Calculated properties

Experiment gives Ba2Nb5O9 (P4/mmm) a volume of 13.29 Å³/atom (diffraction). With PET-OMat-S (machine-learned potential), we obtain for Ba₂Nb₅O₉ (P4/mmm) a V/N of 13.9 Å^3/atom.
With r2SCAN, we obtain for Pt₂Mg₃ (P3̄m1) a V/N of 18.3 Å^3/atom.
With PBEsol, we obtain for La₂Pd₄GaAl₃ (P4̄m2) a V/N of 19.2 Å^3/atom.
Calculations on TlInF6 (R-3) with LDA yield a V/N of 13.4 Å^3/atom.
Experimentally, Bi2GeO5 (Cmc21) has a volume of 14.46 Å³/atom (diffraction). Calculations on Bi₂GeO₅ (Cmc2₁) with r2SCAN yield a V/N of 14.7 Å^3/atom.
Calculations on PbSnTe₂ (Amm2) with LDA yield a V/N of 30.9 Å^3/atom.
With MACE-MPA-0 (machine-learned potential), we obtain for SiTe₂ (I4/mcm) (at 1.5 GPa) a V/N of 25.5 Å^3/atom.
Calculations on Al2TeO6 (P-31m) (-3% biaxial strain in the (11-20) plane) with r2SCAN yield a V/N of 8.9 Å^3/atom.